First-principles data

At the LAK level, SnFeNbLi (F$\bar{4}$3m, #216) shows a volume per atom of 15 Å³ per atom. At the PET-MAD-S 1.6 (machine-learned potential) level, InGaN2 (R-3m) (at 6 GPa) shows a volume per atom of 11 Å³ per atom. At the PBEsol+D3(BJ) level, antimony trifluoride (SbF$_3$) (Cmcm, #63) shows a volume per atom of 13 Å³ per atom. In the lab, SbF3 (Ama2) shows a volume of 16.76 Å³/atom (diffraction). According to DFT (PBEsol), ordered Zr$_{0.5}$Ti$_{1.5}$BS (P3m1, #156) has a volume per atom of 14 Å³ per atom. At the hybrid DFT (HSE06) level, SrSi2-type barium disilicide shows a volume per atom of 25 Å³ per atom. Experiment gives BaSi2 (P-3m1) a volume of 25.20 Å³/atom (diffraction). According to MACE-MPA-0 (machine-learned potential), AlZn$_3$ (R$\bar{3}$m, #166) has a volume per atom of 16 Å³ per atom. According to DFT (PBEsol), zirconium diselenide (ZrSe$_2$) (I$\bar{4}$2d, #122) has a volume per atom of 31 Å³ per atom. According to mBEEF, CuZnLi$_2$Fr$_2$Po$_4$ (C222, #21) has a volume per atom of 34 Å³ per atom. According to vdW-DF2, InB$_4$NAs$_4$ (R3m, #160) (biaxial ε$_∥$ = +1.2%, (10$\bar{1}$0) plane) has a volume per atom of 16 Å³ per atom. According to DFT-LDA, r-boron nitride (uniaxial strain ε = +2% along [11$\bar{2}$0]) has a volume per atom of 9 Å³ per atom. Experimentally, unstrained BN (F-43m) has a volume of 5.91 Å³/atom (diffraction). According to r²SCAN+D3(BJ), Al$_2$Mg$_2$S$_3$Te$_2$ (P$\bar{3}$m1, #164) (under 4.5 GPa pressure) has a volume per atom of 22 Å³ per atom. At the DFT-LDA level, ordered In$_{0.8}$Ga$_{0.2}$P$_{0.4}$Sb$_{0.6}$ (R3m, #160) shows a volume per atom of 29 Å³ per atom.